Compound & Space group & System & Theory & Remark & Result & experiment \\
\hline
ordered Ta$_{0.125}$Nb$_{0.875}$As$_{0.375}$P$_{0.625}$ & C2, #5 & - & r²SCAN & - & unit cell dimension a 10.68 Å; cell length b 11.57 Å; unit cell dimension c 4.785 Å & - \\
stannite ZnCu$_{2}$SiTe$_{4}$ & - & Pt$_{Zn}$ defect, 1 in 4 & r²SCAN & - & unit cell dimension a 5.969 Å; unit cell dimension c 11.88 Å; ⟨d$_{NN}$⟩ (dopant site, 4-fold coordination) 2.611 Å; ΔV$_{atom}$/V$_{atom}$ -0.511 % & - \\
AlZnCuPd & P4mm, #99 & Li$_{Zn}$ defect, 1 in 8 & r²SCAN & - & unit cell dimension a 2.997 Å; unit cell dimension c 5.949 Å; ⟨d$_{NN}$⟩ (dopant site, 14-fold coordination) 2.764 Å; ΔV$_{atom}$/V$_{atom}$ -0.232 % & - \\
CuCo$_{3}$NbTa & R3m, #160 & Ti$_{Ta}$ defect, 1 in 4 & r²SCAN & - & unit cell dimension a 4.786 Å; unit cell dimension c 11.42 Å; ⟨d$_{NN}$⟩ (dopant site, 16-fold coordination) 2.809 Å; ΔV$_{atom}$/V$_{atom}$ -0.395 % & - \\
ordered In$_{0.75}$Ga$_{0.25}$Te$_{0.25}$S$_{0.75}$ & Pm, #6 & Sn$_{In}$ defect (next to 1 In and 3 S), 16.7% Sn & r²SCAN & doubtful & unit cell dimension a 4.495 Å; ⟨d$_{NN}$⟩ (dopant site, 4-fold coordination) 2.645 Å & - \\
HfSc$_{3}$Mg$_{2}$ & P4/mmm, #123 & - & r²SCAN & - & unit cell dimension a 3.253 Å; unit cell dimension c 13.27 Å & - \\
ZrTi2PdSi4 & Pm & Ge substituting for Si (next to 2 Pd, 2 Si and 4 Ti), 12.5% Ge & r²SCAN & - & unit cell dimension a 5.186 Å; cell length b 3.701 Å; unit cell dimension c 6.616 Å; ⟨d$_{NN}$⟩ (dopant site, 8-fold coordination) 2.672 Å; ΔV$_{atom}$/V$_{atom}$ 1.488 % & - \\
M'-type gadolinium tantalate & - & Ti$_{Ta}$ defect, 1 in 4 & PBEsol & - & unit cell dimension a 5.116 Å; cell length b 5.442 Å; unit cell dimension c 5.335 Å; ⟨d$_{NN}$⟩ (dopant site, 6-fold coordination) 2.012 Å; ΔV$_{atom}$/V$_{atom}$ -1.145 % & - \\
TeOS & P2$_{1}$/m, #11 & - & HSE06+D3 & - & unit cell dimension a 4.437 Å; cell length b 3.533 Å; unit cell dimension c 7.517 Å; density ρ 4.984 g/cm³; ⟨d$_{NN}$⟩ 2.101 Å; mean bond length at the S site for 2-fold coordination 2.474 Å & - \\
Sn$_{5}$Se$_{5}$S & C2/m, #12 & - & r²SCAN & - & unit cell dimension a 13.04 Å; cell length b 5.814 Å; unit cell dimension c 8.259 Å; density ρ 5.710 g/cm³; ⟨d$_{NN}$⟩ 2.845 Å; lattice angle β of the conventional cell 108.6 ° & - \\
InNiSc$_{2}$ & P4/mmm, #123 & - & r²SCAN & - & unit cell dimension a 3.213 Å; unit cell dimension c 7.350 Å; density ρ 5.764 g/cm³; ⟨d$_{NN}$⟩ 2.835 Å; shortest nearest-neighbor distance 2.737 Å & - \\
Ga$_{3}$Zn$_{4}$Sr$_{2}$Ge & C222, #21 & Al$_{Ga}$ defect (4-fold site), 1 in 9 & r²SCAN & - & unit cell dimension a 6.104 Å; cell length b 6.113 Å; unit cell dimension c 10.84 Å; ⟨d$_{NN}$⟩ (dopant site, 4-fold coordination) 2.620 Å; ΔV$_{atom}$/V$_{atom}$ 0.026 % & - \\
zirconium trisulfide & P2$_{1}$/m, #11 & - & r2SCAN+D3(BJ) & - & unit cell dimension a 5.137 Å; cell length b 3.634 Å; unit cell dimension c 8.996 Å; lattice angle β of the conventional cell 97.27 ° & a = 5.111, b = 3.618, c = 8.973 Å (powder XRD at room temperature, on the paper's own axes) \\
SnSc$_{3}$O & C2/m, #12 & Ti$_{Sn}$ defect, 1 in 6 & PBEsol & - & unit cell dimension a 8.787 Å; cell length b 8.787 Å; unit cell dimension c 4.396 Å; ⟨d$_{NN}$⟩ (dopant site, 12-fold coordination) 3.046 Å; ΔV$_{atom}$/V$_{atom}$ -0.290 % & - \\
Mo$_{3}$V$_{2}$ & R-3m, #166 & - & r²SCAN & - & unit cell dimension a 4.346 Å; unit cell dimension c 13.46 Å & - \\
GaZr$_{4}$Si & I422, #97 & - & r²SCAN & - & unit cell dimension a 6.653 Å; unit cell dimension c 5.387 Å & - \\
Al$_{8}$Zr$_{3}$Y & P3m1, #156 & - & r²SCAN & - & unit cell dimension a 5.325 Å; unit cell dimension c 8.894 Å & - \\
CuAg$_{3}$La$_{4}$ & P4/mmm, #123 & - & r²SCAN & - & unit cell dimension a 3.761 Å; unit cell dimension c 15.18 Å; density ρ 7.290 g/cm³; ⟨d$_{NN}$⟩ 3.245 Å; shortest nearest-neighbor distance 3.172 Å & - \\
SnGa$_{2}$I$_{6}$ & R3, #146 & - & r2SCAN+D3(BJ) & - & unit cell dimension a 7.382 Å; unit cell dimension c 23.21 Å & - \\
HgSn$_{2}$Pb$_{3}$Te$_{6}$ & Pm, #6 & Ga$_{Pb}$ defect (site 2 of 3), 1 in 6 & r²SCAN & - & unit cell dimension a 7.848 Å; cell length b 4.481 Å; unit cell dimension c 11.06 Å; ⟨d$_{NN}$⟩ (dopant site, 6-fold coordination) 3.089 Å; ΔV$_{atom}$/V$_{atom}$ -2.886 % & - \\
V$_{5}$TiSb$_{2}$ & P-4m2, #115 & - & r²SCAN & - & unit cell dimension a 4.958 Å; unit cell dimension c 4.949 Å & - \\
Tl$_{2}$MgSiSe$_{4}$ & I-42m, #121 & Bi$_{Se}$ defect, 1 in 16 & r²SCAN & - & unit cell dimension a 8.161 Å; unit cell dimension c 6.588 Å; ⟨d$_{NN}$⟩ (dopant site, 2-fold coordination) 2.808 Å; ΔV$_{atom}$/V$_{atom}$ 1.518 % & - \\
Zn$_{3}$MnTe$_{4}$ & P-42m, #111 & - & PBEsol & - & unit cell dimension a 6.103 Å; unit cell dimension c 6.080 Å & - \\
rock-salt ZrN & Fm-3m & Ru substituting for Zr, 6.25% Ru & r²SCAN & - & unit cell dimension a 4.570 Å; ⟨d$_{NN}$⟩ (dopant site, 6-fold coordination) 2.268 Å; ΔV$_{atom}$/V$_{atom}$ -1.054 % & - \\
Sr2ZnTe2F2 & P-4m2 & Cl substituting for F (site 2 of 2), 1 in 8 & r²SCAN & - & unit cell dimension a 4.281 Å; unit cell dimension c 9.458 Å; ⟨d$_{NN}$⟩ (dopant site, 4-fold coordination) 2.758 Å; ΔV$_{atom}$/V$_{atom}$ 3.124 % & - \\
Al$_{4}$CuNi$_{4}$Pt & Amm2, #38 & - & r²SCAN & - & unit cell dimension a 3.338 Å; cell length b 3.818 Å; unit cell dimension c 19.05 Å; density ρ 8.224 g/cm³; ⟨d$_{NN}$⟩ 2.481 Å; shortest nearest-neighbor distance 2.418 Å & - \\
Mo$_{3}$W$_{3}$TaN$_{7}$ & Cm, #8 & Nb$_{Mo}$ defect (site 1 of 3), 1 in 9 & r²SCAN & - & unit cell dimension a 7.573 Å; cell length b 2.878 Å; unit cell dimension c 13.19 Å; ⟨d$_{NN}$⟩ (dopant site, 6-fold coordination) 2.195 Å; ΔV$_{atom}$/V$_{atom}$ 0.313 % & - \\
RhRuSr$_{2}$O$_{6}$ & R-3, #148 & - & PBEsol & - & unit cell dimension a 5.592 Å; unit cell dimension c 13.21 Å & - \\
Zn$_{2}$Sr & P6/mmm, #191 & Ag$_{Zn}$ defect, 1 in 24 & r²SCAN & - & unit cell dimension a 4.505 Å; unit cell dimension c 4.285 Å; ⟨d$_{NN}$⟩ (dopant site, 3-fold coordination) 2.674 Å; ΔV$_{atom}$/V$_{atom}$ 0.174 % & - \\
TiCoNiAl & F-43m & Pt substituting for Co, 1 in 8 & r²SCAN & doubtful: the cells may be in different spin or electronic states, so their differences needn't come from the stated change & unit cell dimension a 5.884 Å; ⟨d$_{NN}$⟩ (dopant site, 8-fold coordination) 2.606 Å; ΔV$_{atom}$/V$_{atom}$ 3.786 % & - \\
ordered GeS$_{0.125}$Se$_{0.375}$Te$_{0.5}$ & Pm, #6 & - & r2SCAN+rVV10 & - & unit cell dimension a 8.384 Å; cell length b 4.051 Å; unit cell dimension c 11.76 Å & - \\
W$_{3}$Nb & Fm-3m, #225 & - & r²SCAN & - & unit cell dimension a 6.390 Å; density ρ 16.40 g/cm³; ⟨d$_{NN}$⟩ 2.767 Å; shortest nearest-neighbor distance 2.767 Å & - \\